## Y$_{3}$Ni$_{2}$Ga$_{9}$ in Immm, orthorhombic
r2SCAN results
average volume per atom: 17 Å^3/atom

## In$_{3}$GaO$_{6}$ in R-3, rhombohedral, C interstitial ($\mathrm{C_{i}}$)
a hydrogen-like model (on r2SCAN's band mass) results
remark: a hydrogen-like estimate
defect donor level below the conduction band edge: 0.02 eV

## kesterite Cu$_{2}$ZnSiS$_{4}$, neutral vacancy on the Cu sublattice ($\mathrm{V_{Cu}}$)
r2SCAN results
change in total supercell magnetisation on introducing a vacancy: 0.00 Bohr magnetons

## Hf4C3 in R-3m
PBEsol results
net magnetization: 0.0 μ_B/atom

## SrGeO$_{3}$ in P2$_{1}$2$_{1}$2$_{1}$, orthorhombic
r2SCAN results
incompressibility: 59 GPa
experiment: SrGeO3 (Pm-3m): bulk modulus = 194 GPa (powder X-ray diffraction in a diamond anvil cell)

## La$_{6}$Ir$_{2}$Cu in P-31m, trigonal
r2SCAN results
E$_{form}$: -0.4 eV/atom

## La$_{2}$MgSnO$_{6}$ in P2$_{1}$/c, monoclinic
r2SCAN+rVV10 results
average electron effective mass: 0.71 mₑ

## chalcopyrite BeSnAs$_{2}$ in I-42d, tetragonal, (110)-oriented surface
RPBE results
RPBE ΔE$_{ads}$(*C): 3.46 eV